BiCo2BP2O10 (P21/m): calculated and measured properties

### Volume
| source | value | notes |
|---|---|---|
| lab | 10.92 Å³/atom | 293 K, diffraction |
| r2SCAN+U | 10.93 Å³/atom | calculated |